Computed values

GGA-PBEsol predicts that Sb on the As site in Ga2NAs (space group R3m) (1 in every 7 substituted) has a DOS within ~0.4 eV of E_F of 0.173 states/eV per atom.

PW91 gives Fe on the Pt site in NiPtSi2 (space group Pmn2_1) (25% Fe-doped) a DOS within ~0.4 eV of E_F of 0.311 states/eV per atom.

LDA predicts that Sb on the Se site (next to 3 Pt) in PtHfSe4 (space group P-3m1) (6.25% Sb-doped) has a DOS within ~0.4 eV of E_F of 0.299 states/eV per atom.

revTPSS gives Hf on the Ti site (next to 3 C and 3 N) in Ti3CN2 (space group P-3m1) (8.33% Hf-doped) a DOS within ~0.4 eV of E_F of 0.360 states/eV per atom.

r2SCAN+D3(BJ)-ATM predicts that a neutral missing Mg atom in B2 ScMg (space group Pm-3m) (32 atoms per supercell) has a DOS within ~0.4 eV of E_F of 1.068 states/eV per atom.

PBE+D3(BJ) predicts that Bi on the Ta site in WTaS2Se2 (space group P-6m2) (11.1% Bi-doped) (remark: doubtful: the average over energy may be far from the value at the Fermi level itself, and can even change the other way) has a DOS within ~0.4 eV of E_F of 0.317 states/eV per atom.

GGA-PBE gives Bi on the Nb site (site 1 of 3) in Nb6TaC7 (space group R-3m) (5.56% Bi-doped) a DOS within ~0.4 eV of E_F of 0.344 states/eV per atom.

rev-vdW-DF2 gives P on the Si site (site 5 of 6) in NbSi6C7 (space group R3m) (4.17% P-doped) a DOS within ~0.4 eV of E_F of 0.166 states/eV per atom.

r²SCAN predicts that Zr substituting for Ti (3-fold site) in Ti3C2Ge (space group P63/mmc) (5.56% Zr) has a DOS within ~0.4 eV of E_F of 0.299 states/eV per atom.

rev-vdW-DF2 gives P on the S site (site 2 of 3) in TiZrS3Se (space group P3m1) (1 in every 12 substituted) (remark: doubtful) a DOS within ~0.4 eV of E_F of 0.321 states/eV per atom.

GGA-PBEsol predicts that Br on the Se site (4-fold site) in Ag4CsSe3 (space group P4/mmm) (1 in every 12 substituted) has a DOS within ~0.4 eV of E_F of 0.309 states/eV per atom.

PBE+D3(BJ) gives VWS2Te2 (space group P3m1) a DOS within ~0.4 eV of E_F of 0.357 states/eV per atom, a spin polarisation in the vicinity of the Fermi level of -28.85 % and a largest single-site spin moment (m_max) of 0.648 μ_B.

PBE+D3(BJ) predicts that MoSeTe (space group P2_1/m) has a DOS within ~0.4 eV of E_F of 0.352 states/eV per atom.

GGA-PBE gives W on the Ti site in BeCo2Ti (space group Fm-3m) (25% W-doped) (remark: doubtful) a DOS within ~0.4 eV of E_F of 0.522 states/eV per atom.

GGA-PBE gives Ta2LaKO6 (space group Cmmm) a DOS within ~0.4 eV of E_F of 0.262 states/eV per atom.

GGA-PBE gives a neutral N vacancy in TiNbN2 (space group P-6m2) (36-atom cell) a DOS within ~0.4 eV of E_F of 0.469 states/eV per atom.

r²SCAN gives ThSi2-type BaGe2 (space group I4_1/amd) a DOS within ~0.4 eV of E_F of 0.347 states/eV per atom.

r²SCAN gives Ru on the Co site in PdCo3Si4 (space group R3) (1 in every 12 substituted) a DOS within ~0.4 eV of E_F of 0.305 states/eV per atom.

GGA-PBE gives fcc Ti a DOS within ~0.4 eV of E_F of 1.703 states/eV per atom.

GGA-PBE predicts that Zn on the Sn site in D019 SnFe3 (space group P6_3/mmc) (16.7% Zn-doped) has a DOS within ~0.4 eV of E_F of 0.686 states/eV per atom, a spin polarisation in the vicinity of the Fermi level of -27.68 %, a total spin moment per cell of 42.17 μ_B and a largest single-site spin moment (m_max) of 2.421 μ_B.

r²SCAN gives Ge on the Mn site in AlMn3Ir4 (space group Im-3m) (1 in every 12 substituted) a DOS within ~0.4 eV of E_F of 0.459 states/eV per atom, a spin polarisation in the vicinity of the Fermi level of 94.80 %, a total spin moment per cell of 45 μ_B and a largest single-site spin moment (m_max) of 3.682 μ_B.

LDA predicts that Co3Ni2Si10 (space group C2/m) has a DOS within ~0.4 eV of E_F of 0.228 states/eV per atom.

GGA-PBE gives Al3In (space group I4/mmm) a DOS within ~0.4 eV of E_F of 0.462 states/eV per atom.

LDA gives Ti on the Sc site in L12 Al3Sc (6.25% Ti-doped) a DOS within ~0.4 eV of E_F of 0.335 states/eV per atom.

PBE+D3(BJ) predicts that a neutral O vacancy (next to 2 Cu and 2 Sn) in CuSn3O4 (space group Pmm2) (32-atom cell) has a DOS within ~0.4 eV of E_F of 0.168 states/eV per atom.

LDA gives Cd on the Ag site (site 1 of 2) in Sn2Cu3Ag3 (space group Pmm2) (16.7% Cd-doped, at a (100) biaxial strain of -0.75% (ordered structure's axes)) a DOS within ~0.4 eV of E_F of 0.247 states/eV per atom.

GGA-PBE predicts that Zr on the Nb site in VNbN2 (space group P-6m2) (11.1% Zr-doped) (remark: doubtful) has a DOS within ~0.4 eV of E_F of 0.239 states/eV per atom.

GGA-PBE predicts that TiNbSr2O6 (space group P4/mmm) has a DOS within ~0.4 eV of E_F of 0.215 states/eV per atom.

r²SCAN gives beta-Ag2Te (space group P2_1/c) (remark: doubtful) a DOS within ~0.4 eV of E_F of 0.038 states/eV per atom.

GGA-PBE predicts that Au4KGe2 (space group I4/mcm) (remark: doubtful) has a DOS within ~0.4 eV of E_F of 0.322 states/eV per atom.

In experiments on CoS2 (Pa-3), the ordered moment is 0.85 μB (for Co, neutron diffraction). WC gives CoS2 (space group Pa-3) a DOS within ~0.4 eV of E_F of 0.605 states/eV per atom, a spin polarisation in the vicinity of the Fermi level of 20.80 % and a largest single-site spin moment (m_max) of 0.634 μ_B.

r²SCAN gives a neutral Cu interstitial in TaSi3C2Ge2 (space group Pm) (32-atom cell) a DOS within ~0.4 eV of E_F of 0.216 states/eV per atom.